compound & symmetry & case & method & remark & result & measured \\
\hline
Sn₂RbPCl₆ & P4/mmm & +1.2% biaxial strain in the (100) plane & SCAN & - & density of electronic states g(E) within roughly 0.2 eV on either side of the Fermi level 1.420 states/eV per atom & - \\
ZrHf2SiO8 & Pm & - & DFT (r2SCAN) & - & calculated smallest valence-to-conduction band gap at the same k-point 3.266 eV & - \\
scandium chromite & P4mm & at 6 GPa & DFT (PBEsol) & - & largest single-site spin moment (m_max) 2.564 Bohr magnetons & ScCrO3 (Pnma): ordered moment 2.7 μB (for Cr, at 1.5 K, by neutron diffraction, on a powder) \\
niobium diarsenide & C2/m & - & r²SCAN+rVV10 & - & calculated E_gap 0.00 eV & band gap 0 eV (a metal, no gap) \\
2H-copper scandium oxide & - & - & DFT (PBEsol) & - & static relative permittivity 13.5 & - \\
YGaIn₂N₄ & Pm & at 3 GPa & DFT (r2SCAN) & - & calculated smallest valence-to-conduction band gap at the same k-point 1.148 eV & - \\
BiSbO4 & Cmmm & - & DFT (PBE) & - & hole conductivity effective mass (directional harmonic mean) 0.704 m₀ & - \\
LaBiFe2O6 & R3 & -1% biaxial strain in the (0001) plane & SevenNet-0 (machine-learned potential) & - & cell volume per atom 12.6 Å³ per atom & - \\
AlGaInAs₃ & P3m1 & +1.5% uniaxial strain along [11-20] & SevenNet-0 (machine-learned potential) & without LO-TO splitting & highest phonon wavenumber at q = 0 (without LO–TO splitting) 289 cm⁻¹ & - \\
ordered In₀.₅Ga₀.₅Sb₀.₂₅P₀.₇₅ & Cmm2 & - & DFT (PBE) & - & cell volume per atom 25.8 Å³ per atom & - \\
rock-salt barium sulfide & Fm-3m & +1.5% biaxial strain in the (001) plane & DFT (r2SCAN) & - & calculated E_gap 2.52 eV & unstrained BaS (rock salt, Fm-3m): band gap 3.78 eV (indirect) \\
t-hafnium oxide & - & +2% uniaxial strain along [001] & revTPSS & - & lowest q = 0 optical phonon frequency ν_opt (minus sign if imaginary) 78.89 cm⁻¹ & - \\
ordered ScGa₀.₅Al₀.₅O₃ & R3 & - & DFT (PBE) & - & hole conductivity effective mass (directional harmonic mean) 1.657 m₀ & - \\
PdCo₄Fe₅ & P4/mmm & - & EAM (force field) & doubtful: it relaxed to a cell whose proportions differ from the given one's by over 8% & cell volume per atom 11.7 Å³ per atom & - \\
ordered In₀.₇₅Al₀.₂₅P & P3m1 & - & DFT (PBEsol) & - & calculated smallest valence-to-conduction band gap at the same k-point 1.043 eV & In0.75Al0.25P (alloy, P63mc): band gap 2.05 eV (nanostructure, 300 K, cathodoluminescence) \\
barium disilicide & P6/mmm & at 0.5 GPa & SevenNet-0 (machine-learned potential) & - & cell volume per atom 25.4 Å³ per atom & BaSi2 (P6/mmm) at ambient pressure: volume 26.87 Å³/atom (diffraction) \\